HSE06 run on AgCu3OS in R3m finished: theoretical E_g = 2.17 eV
LDA run on Pb2TiRuO6 in Fm-3m (remark: doubtful: it includes the strain energy of another functional's geometry) finished: ΔH_f = -2.00 eV/atom
LDA+U run on MnPS3 in C2/m finished: theoretical E_g (direct) = 2.002 eV; vs experiment: optical gap 2.94 eV (with localised transitions between d levels at lower energies, at 5 K)
MACE-MPA-0 (machine-learned potential) run on Cs2InGaSe4 in I-42m finished: frequency of the lowest Γ-point optical mode (negative values denote imaginary frequencies) = 27.98 cm-1